First-principles data

Task: estimate the DFT (PBEsol) result for Mo3AlC2 MAX phase (remark: without LO-TO splitting).
Answer: highest zone-center phonon 660 cm⁻¹

Task: estimate the r2SCAN meta-GGA result for monoclinic La4IrSeS2 [P2/m] (-1.2% strain applied along the [001] axis).
Answer: longest distance from La to its first shell of neighbours 3.096 Å and mean transverse strain 0.353 %

Experimentally, Fe (Im-3m) has an ordered moment of 2.2 μB (for Fe, neutron scattering).
Task: estimate the DFT-LDA result for bcc Fe [Im-3m] (spins up-up-down).
Answer: density of states within about 0.4 eV of the Fermi level 1.486 states/eV per atom, spin polarisation near the Fermi level 9.08 %, largest spin moment on one atom 1.788 μB and energy relative to the parallel start 94.47 meV per Fe atom

Experiment gives Sc (P63/mmc) a volume of 24.97 Å³/atom (diffraction).
Task: estimate the DFT (PBEsol) result for hcp scandium [P63/mmc].
Answer: volume 23.6 Å³ per atom

Task: estimate the r2SCAN meta-GGA result for tetragonal CuAlSiTe4 [I-4].
Answer: theoretical smallest direct gap 1.622 eV

Q: What does SevenNet-l3i5 (machine-learned potential) give for Ni4IrPdGe2 [P-4m2]?
A: The shear modulus (Hill average) is 33.27 GPa, the Young's modulus (Hill average) is 93.94 GPa, the elastic constant C11 is 199.8 GPa, the elastic constant C12 is 160.5 GPa, the elastic constant C13 is 168.7 GPa and the elastic constant C33 is 207.8 GPa.

Q: What does r2SCAN meta-GGA give for tetragonal Sc3PtMn2 [P4/mmm]?
A: The density is 6.520 g/cm³, the mean distance to the nearest neighbour is 2.876 Å, the lattice constant a is 3.366 Å, the lattice constant c is 9.885 Å and the mean distance from the Mn site to its 8 nearest neighbours is 2.919 Å.

Q: What does PBEsol+DMFT give for monoclinic MgTi2N [C2/m]?
A: The largest lasting moment of a d shell in the paramagnet is 0.148 μB, the largest instantaneous moment of a d shell is 1.581 μB and the mass enhancement of the quasiparticles is 1.220.

Task: estimate the r2SCAN meta-GGA result for monoclinic CoPdNi4 [Pm].
Answer: magnetic moment 0.88 μB per atom

Task: estimate the PET-OMat-S (machine-learned potential) result for Sr2CoWO6 [Fm-3m] (+0.8% biaxial strain in the (001) plane).
Answer: energy relative to the unstrained cell 0.947 meV/atom and mean in-plane stress, positive in tension 1.525 GPa

Task: estimate the optB88-vdW result for trigonal TiNb3SSe7 [P3m1].
Answer: volume 22.4 Å³ per atom

Task: estimate the DFT (PBEsol) result for tetragonal Ti3Mo2Ru5 [P4/mmm].
Answer: bulk modulus 260 GPa

Q: What does SevenNet-l3i5 (machine-learned potential) give for monoclinic Mg2Co2Ga3 [C2/m]?
A: The bulk modulus is 87 GPa.

Q: What does r2SCAN meta-GGA give for monoclinic SrLaAgSe3 [C2/m] ((010) biaxial strain, ε = -0.75%)?
A: The energy relative to the unstrained cell is 0.914 meV/atom and the mean in-plane stress, positive in tension is -0.651 GPa.

Q: What does GFN1-xTB (tight binding) give for cubic W4PdGaS8 [F-43m] (remark: without LO-TO splitting)?
A: The highest zone-center phonon is 589 cm⁻¹.

Q: What does r2SCAN+rVV10 give for trigonal ordered InTe0.5Se0.5 [P3m1]?
A: The formation energy is -0.53 eV per atom.